{"formula": "Ta44WB90", "sg": "C2/m", "xc": "r2SCAN", "magnetic moment [μB/atom]": 0.0}
{"formula": "Ge7Si9", "sg": "P1", "xc": "r2SCAN", "magnetic moment [μB/atom]": 0.0}
{"formula": "rhombohedral YNbN2", "sg": "R-3m", "xc": "r2SCAN", "magnetic moment [μB/atom]": 0.0}
{"formula": "orthorhombic PtSbI", "sg": "Pmmn", "xc": "r²SCAN+rVV10", "magnetic moment [μB/atom]": 0.0}
{"formula": "monoclinic Ca3La2Ag3VF18", "sg": "Pm", "xc": "PBE0", "magnetic moment [μB/atom]": 0.1}
{"formula": "trigonal NiCuAl", "sg": "P-3m1", "xc": "r2SCAN", "magnetic moment [μB/atom]": 0.0}
{"formula": "hexagonal Zr5FeSb3", "sg": "P6_3/mcm", "xc": "r2SCAN", "magnetic moment [μB/atom]": 0.0}
{"formula": "hexagonal Y10CoAl3", "sg": "P6_3/mmc", "xc": "r²SCAN+rVV10", "remark": "the magnetic order is undecided", "magnetic moment [μB/atom]": 0.1}
{"formula": "tetragonal Pt5SnP", "sg": "P4/mmm", "xc": "r2SCAN", "magnetic moment [μB/atom]": 0.0}
{"formula": "La2BiTe", "sg": "R-3m", "xc": "r²SCAN+rVV10", "magnetic moment [μB/atom]": 0.0}
{"formula": "NaCl-type LaAs", "xc": "r2SCAN", "magnetic moment [μB/atom]": 0.0}
{"formula": "monoclinic PdSi7O16", "sg": "C2", "xc": "r2SCAN", "remark": "the magnetic order is undecided", "magnetic moment [μB/atom]": 0.1}
{"formula": "hexagonal ScGaO3", "sg": "P6_3cm", "xc": "r2SCAN", "magnetic moment [μB/atom]": 0.0}
{"formula": "monoclinic Ni7AsP2", "sg": "Cc", "xc": "r2SCAN", "magnetic moment [μB/atom]": 0.0}
{"formula": "hexagonal ZrBe2", "sg": "P6/mmm", "xc": "r2SCAN", "magnetic moment [μB/atom]": 0.0}
{"formula": "orthorhombic In2HfO5", "sg": "Cmcm", "xc": "r2SCAN", "magnetic moment [μB/atom]": 0.0}
{"formula": "orthorhombic La5Al2", "sg": "Ibam", "xc": "r2SCAN", "magnetic moment [μB/atom]": 0.0}
{"formula": "monoclinic Y3ZrO6", "sg": "P2_1/m", "xc": "r2SCAN", "magnetic moment [μB/atom]": 0.0}
{"formula": "rhombohedral GeSbTe3", "sg": "R-3", "xc": "r²SCAN+rVV10", "magnetic moment [μB/atom]": 0.0}
{"formula": "tetragonal CuIn3P2Te2", "sg": "P-4m2", "xc": "r2SCAN", "magnetic moment [μB/atom]": 0.0}
{"formula": "USe2Cl2", "sg": "C2/m", "xc": "r²SCAN+rVV10", "magnetic moment [μB/atom]": 0.0}
{"formula": "rhombohedral Gd15YCu16O48", "sg": "R3", "xc": "HSE06", "remark": "the magnetic order is undecided", "magnetic moment [μB/atom]": 0.1}
{"formula": "Nb2Be17", "sg": "R-3m", "xc": "r2SCAN", "magnetic moment [μB/atom]": 0.0}
{"formula": "AgCrSe2", "sg": "R3m", "xc": "r²SCAN+rVV10", "magnetic moment [μB/atom]": 0.0, "experimental value": "saturation moment per atom = 0.7 μB (hexagonal delafossite-type, polar R3m, single crystal, in a saturating field, pulsed-field magnetization)"}
{"formula": "Na2CrF4", "sg": "P21/c", "xc": "r²SCAN+U", "remark": "the magnetic order is undecided", "magnetic moment [μB/atom]": 0.6}
{"formula": "orthorhombic MgB2C2", "sg": "Cmce", "xc": "r²SCAN+rVV10", "magnetic moment [μB/atom]": 0.0}
{"formula": "rhombohedral Pr2N", "sg": "R-3m", "xc": "r²SCAN+rVV10", "remark": "4f moments left out", "magnetic moment [μB/atom]": 0.2}
{"formula": "tetragonal Cu2GaBSe4", "sg": "I-4", "xc": "r²SCAN+rVV10", "magnetic moment [μB/atom]": 0.0}
{"formula": "tetragonal Th4Pd15Zn", "sg": "P4/mmm", "xc": "BEEF-vdW", "magnetic moment [μB/atom]": 0.0}
{"formula": "yellow-phase CsSnI3", "sg": "Pnma", "xc": "HSE06+D3", "magnetic moment [μB/atom]": 0.0}
{"formula": "hexagonal Ti2Nb2GaC3", "sg": "P6_3/mmc", "xc": "r2SCAN", "magnetic moment [μB/atom]": 0.0}
{"formula": "cubic TiV2O4", "sg": "Fd-3m", "xc": "r²SCAN+U", "magnetic moment [μB/atom]": 0.0}